First-principles data

crystal	space group	case	functional	remark	result	experiment
potassium cadmium arsenide K4CdAs2	R-3m	at 4 GPa	HSE06@PBE	-	calculated minimum direct band gap 1.703 eV	-
CdZn3Te4	P-4m2	-	DFT-HSE06	-	calculated minimum direct band gap 1.908 eV	-
Pt-Cd compound PtCd3	P4/mmm	on the lattice of PtAu3	DFT-HSE06	-	calculated electronic band gap 0.0 eV	-
strontium hexafluorozirconate	P312	-	MS0	-	average volume per atom 19 Å^3/atom	-
boron antimonide	P42/mnm	-	DFT-r2SCAN	-	minimum optical phonon frequency ω_min at the Γ point (imaginary modes negative) 32.09 cm⁻¹	-
cesium platinum selenide Cs2Pt3Se4	Fmmm	-	DFT-r2SCAN	-	heat of formation -0.8 eV atom⁻¹	-
InBNP	R3m	at 5 GPa	DFT-r2SCAN	-	a-axis length 3.334 Å; cell parameter along the c axis 16.76 Å; ρ_calc 5.267 g/cm³; average distance from each atom to its closest neighbor 1.801 Å; smallest first-neighbour distance of boron 1.518 Å; longest B bond length in the first coordination shell 1.518 Å	-
scheelite-type zirconium germanate	-	+4.5% biaxial strain in the (001) plane	DFT-r2SCAN	-	calculated electronic band gap 3.9 eV	-
ordered MgS0.25Se0.5Te0.25	Pmm2	-	MS0	-	electron effective mass m* 0.27 m₀	-
Hf-Zn compound Hf3Zn	Pm-3m	-	PET-OMat-S (machine-learned potential)	-	minimum optical phonon frequency ω_min at the Γ point (imaginary modes negative) 119.5 cm⁻¹	-
LaNbO4	I41/a	+1.6% biaxial strain in the (001) plane, other dimensions held	DFT-PBEsol	-	calculated minimum direct band gap 4.185 eV	unstrained LaNbO4 (monoclinic fergusonite, C2/c): band gap = 4.35 eV (powder, UV-vis diffuse reflectance)
ordered In0.5Ga1.5Se2Te	Cm	-	DFT (LDA)	doubtful: it includes the strain energy of another functional's geometry	heat of formation -0.4 eV atom⁻¹	-
L12 SnPt3	Pm-3m	-	DFT-PBEsol	-	average DOS within approximately ±0.4 eV of the Fermi level 0.338 states/eV per atom; Hill-averaged shear modulus GH 67.49 GPa; modulus of elasticity (Hill average) 184.5 GPa; elastic modulus C11 300.4 GPa; elastic modulus C12 196.6 GPa; elastic modulus C44 80.47 GPa	-
AgIn5S4Se4	P-42m	-	DFT-HSE06	-	heat of formation -0.6 eV atom⁻¹	-
Cs6OTeS	P3m1	-	PBEsol+D3(BJ)	doubtful: the cell and its end members may not have kept one structure	mixing energy relative to Cs6OTe2 and Cs6OS2 in the P-3m1 structure 13.05 meV atom⁻¹	-
Y-Sc-Au compound YSc2Au3	P4/mmm	-	DFT (LDA)	-	heat of formation -0.9 eV atom⁻¹	-